First-principles data

Within r2SCAN+U, BiNi2BP2O10 (P21/m) (remark: without LO-TO splitting) is found to have a highest-frequency Γ mode without LO–TO splitting of 1176 cm-1.

Within r²SCAN, Ag₃F₁₄Zr₂ (P1̄) (remark: without LO-TO splitting) is found to have a highest-frequency Γ mode without LO–TO splitting of 613 cm-1.

Within r²SCAN, Ag₅F₈La (I4̄m2) (remark: has imaginary modes; without LO-TO splitting) is found to have a highest-frequency Γ mode without LO–TO splitting of 416 cm-1.

CoB4O7 (Cmcm) was studied in r2SCAN+U (remark: without LO-TO splitting), where its highest-frequency Γ mode without LO–TO splitting equals 1186 cm-1.

AuGeSc (F4̄3m) was studied in r²SCAN (remark: without LO-TO splitting), where its highest-frequency Γ mode without LO–TO splitting equals 228 cm-1.

Ga₂Se₅ (C2/m) was studied in r2SCAN+rVV10 (remark: has imaginary modes; without LO-TO splitting), where its highest-frequency Γ mode without LO–TO splitting equals 310 cm-1.

FO₃Re (P2/c) was studied in r2SCAN+rVV10 (remark: without LO-TO splitting), where its highest-frequency Γ mode without LO–TO splitting equals 1061 cm-1.

CaCoN (P4/mmm) was studied in r2SCAN+U (remark: without LO-TO splitting), where its highest-frequency Γ mode without LO–TO splitting equals 775 cm-1.

GaMoO3 (C2/c) was studied in r2SCAN+U (remark: without LO-TO splitting), where its highest-frequency Γ mode without LO–TO splitting equals 797 cm-1.

Within r2SCAN+U, 2H delafossite CuFeO₂ (remark: without LO-TO splitting) is found to have a highest-frequency Γ mode without LO–TO splitting of 727 cm-1. As measured, CuFeO2 (rhombohedral delafossite, R-3m) has a highest zone-centre phonon of 692.3 cm⁻¹ (single crystal, Raman spectroscopy).

PdPtF6 (P21/c) was studied in r²SCAN (remark: without LO-TO splitting), where its highest-frequency Γ mode without LO–TO splitting equals 575 cm-1.

Within r²SCAN, CaCd₂ (Imma) (remark: without LO-TO splitting) is found to have a highest-frequency Γ mode without LO–TO splitting of 174 cm-1.

Within r2SCAN+U, F₆Mn₂Zn (P4₂/mnm) (remark: without LO-TO splitting) is found to have a highest-frequency Γ mode without LO–TO splitting of 491 cm-1.

AlBiSr₂Te₅ (Cmc2₁) was studied in r2SCAN+rVV10 (remark: without LO-TO splitting), where its highest-frequency Γ mode without LO–TO splitting equals 353 cm-1.

Within r²SCAN, CaCu₃O₁₂Ru₄ (Im3̄) (remark: without LO-TO splitting) is found to have a highest-frequency Γ mode without LO–TO splitting of 605 cm-1.

Within r²SCAN, FLaO₄Te (C2/m) (remark: without LO-TO splitting) is found to have a highest-frequency Γ mode without LO–TO splitting of 854 cm-1.